- SnCdGe2N4 (Cm, monoclinic): PBEsol atomic volume 13.5 A^3/atom
- Ga6N5P (P3m1): PBEsol atomic volume 12.6 A^3/atom
- LiPbN (P4_2/mmc, tetragonal): PBE atomic volume 17.3 A^3/atom
- Be3CdS2Te2 (R3m, rhombohedral): vdW-DF-cx atomic volume 21.0 A^3/atom
- In2B5P2Sb5 (Cm, monoclinic): PET-OMat-S (machine-learned potential) atomic volume 19.6 A^3/atom
- HgS (P6_3mc, hexagonal): rVV10 atomic volume 27.3 A^3/atom; vs expt.: HgS (F-43m): volume = 25.05 Å³/atom (diffraction)
- LiBiCl6 (R-3, rhombohedral), +1% [0001] uniaxial strain: PBE atomic volume 27.1 A^3/atom
- MgCd2Zn2O5 (C2/m, monoclinic), -2.25% [100] uniaxial strain: MACE-MPA-0 (machine-learned potential) atomic volume 11.4 A^3/atom
- Cu3TeS3Cl (R3m, rhombohedral), (10-10) plane strained biaxially by -0.8%: PBE atomic volume 20.4 A^3/atom; vs expt.: unstrained Cu3TeS3Cl (R3m): volume = 20.34 Å³/atom (293 K, diffraction)
- rock-salt PbSe: PBE atomic volume 29.9 A^3/atom; vs expt.: volume = 28.45 Å³/atom (120 K, diffraction)
- LaIr3 (R-3m, rhombohedral): PBEsol atomic volume 18.1 A^3/atom
- TiZr2TaSi4 (Pmm2, orthorhombic): PET-OMAD-S (machine-learned potential) atomic volume 16.2 A^3/atom
- Cd5HgS2Se4 (P3m1), +1.6% biaxial strain in the (0001) plane: PBE atomic volume 29.3 A^3/atom
- Fe2Ga (Cmmm, orthorhombic): PBEsol atomic volume 11.8 A^3/atom
- HfGePbO6 (P2, monoclinic): PET-OMAD-S+D3(BJ) (machine-learned potential) atomic volume 21.4 A^3/atom
- Mn2STe (Pm, monoclinic), +1.5% [100] uniaxial strain: PBE atomic volume 25.5 A^3/atom
- GeSiAs2O (Cc, monoclinic): SevenNet-l3i5 (machine-learned potential) atomic volume 21.0 A^3/atom
- Se (Pbam): PBEsol atomic volume 22.2 A^3/atom; vs expt.: Se (P21/c): volume = 29.25 Å³/atom (150 K, diffraction)
- TaNbP2 (Pmm2), +1% uniaxial strain along [010]: PBEsol atomic volume 15.6 A^3/atom
- GeSi3 (R3m, rhombohedral), (0001) plane strained biaxially by +3%: Tersoff (force field) atomic volume 21.6 A^3/atom
- SrSbSe2F (P4/nmm, tetragonal), (001) plane strained biaxially by +1.2%: SevenNet-l3i5+D3(BJ) (machine-learned potential) atomic volume 24.0 A^3/atom
- Sc2FeBiO6 (R3, rhombohedral): MACE-MPA-0 (machine-learned potential) atomic volume 12.8 A^3/atom
- CdZnS2 (P3m1, trigonal): PET-OMat-S (machine-learned potential) atomic volume 23.1 A^3/atom
- RuCu (P-6m2): PBE atomic volume 13.3 A^3/atom
- Y2Lu5GaN8 (P4/mmm, tetragonal): PBEsol atomic volume 13.0 A^3/atom
- PbRuO4 (P-42_1m, tetragonal): MACE-MPA-0 (machine-learned potential) atomic volume 13.0 A^3/atom
- GaAlP2 (R3m, rhombohedral): GFN1-xTB (tight binding) atomic volume 21.9 A^3/atom
- zinc-blende ZnSe (F-43m), +2% biaxial strain in the (001) plane: PET-OMat-S+D3(BJ) (machine-learned potential) atomic volume 23.0 A^3/atom; vs expt.: unstrained ZnSe (F-43m): volume = 22.55 Å³/atom (diffraction)
- ZrHfO4 (I-4m2): PBE+U atomic volume 14.5 A^3/atom
- Fe2CoNi (Pmmm, orthorhombic): EAM (force field) atomic volume 11.4 A^3/atom
- brownmillerite Sr2In2O5, -2% [001] uniaxial strain: SevenNet-l3i5 (machine-learned potential) atomic volume 16.0 A^3/atom; vs expt.: unstrained Sr2In2O5 (Ima2): volume = 15.46 Å³/atom (diffraction)
- Mo3SnS5Se3 (P3m1, trigonal), -1% [11-20] uniaxial strain: PBE+D3(BJ) atomic volume 19.1 A^3/atom